Ce2Te7O17Br2 (P2/c): calculated and measured properties

Volume
- calculated, r2SCAN: 18.14 Å³/atom
- measured: 17.67 Å³/atom (100 K, diffraction)